Simulation summary

evGW0 run on ScGaO₃ [Pm3̄m, cubic] finished: calculated bandgap = 3.40 eV
GW (G₀W₀@r²SCAN) run on Ca₂PbO₄ [Pbam, orthorhombic] finished: calculated bandgap = 3.13 eV [experiment: band gap 2.94 eV (orthorhombic, powder)]
HSE06 run on K₂NaAlO₃ [C2/m, monoclinic] finished: calculated bandgap = 4.71 eV
DD-r²SCANH with spin-orbit coupling run on BaSrMgWO₆ [P4/nmm, tetragonal] finished: calculated bandgap = 5.25 eV